{"formula": "BaAu2SiSe2Te2", "sg": "C2, #5", "case": "in the BaAg2SiSe2Te2 lattice", "xc": "r2SCAN+D3(BJ)-ATM", "theoretical band-gap energy [eV]": 0.45}
{"formula": "zinc telluride", "sg": "P6_422, #181", "case": "-0.8% [1-100] uniaxial strain", "xc": "evGW0@r2SCAN", "theoretical band-gap energy [eV]": 1.50, "experimental value": "unstrained ZnTe (F-43m): band gap = 2.39 eV (2 K)"}
{"formula": "Zr2MoN", "sg": "Immm", "xc": "mBEEF", "theoretical band-gap energy [eV]": 0.00}
{"formula": "Ruddlesden-Popper dibarium stannate", "sg": "I4/mmm, #139", "xc": "DD-RSH-CAM", "theoretical band-gap energy [eV]": 5.60}
{"formula": "Ca3La3AsP2S3", "sg": "Cm, #8", "xc": "HSE06 hybrid DFT", "theoretical band-gap energy [eV]": 1.39}
{"formula": "RbNaMgO2", "sg": "C2/c, #15", "case": "biaxially strained by +3% in the (001) plane", "xc": "evGW0@r2SCAN", "theoretical band-gap energy [eV]": 5.12}
{"formula": "thortveitite-type indium digermanate", "sg": "C2/m, #12", "case": "[100]–[010] shear strain: +1.2%", "xc": "DD-RSH-CAM", "theoretical band-gap energy [eV]": 5.64, "experimental value": "unstrained In2Ge2O7 (C2/m): band gap = 4.43 eV"}
{"formula": "La4N2S3", "sg": "C2/c, #15", "case": "+1.5% [010] uniaxial strain", "xc": "DD-PBE0", "theoretical band-gap energy [eV]": 2.74}
{"formula": "La3AlO", "sg": "Pm-3m, #221", "case": "in the La3SnO lattice", "xc": "HSE06 hybrid DFT", "theoretical band-gap energy [eV]": 0.00}
{"formula": "zinc orthogermanate", "sg": "Imma, #74", "xc": "DD-r2SCANH+SOC", "theoretical band-gap energy [eV]": 4.10, "experimental value": "Zn2GeO4 (willemite, R-3): band gap = 4.6 eV"}
{"formula": "CaMgLaGa", "sg": "F-43m", "xc": "DFT (PBEsol)", "theoretical band-gap energy [eV]": 0.00}
{"formula": "Ga2CS", "sg": "I-42d, #122", "case": "biaxially strained by -3.6% in the (100) plane", "xc": "HSE06 hybrid DFT", "theoretical band-gap energy [eV]": 2.23}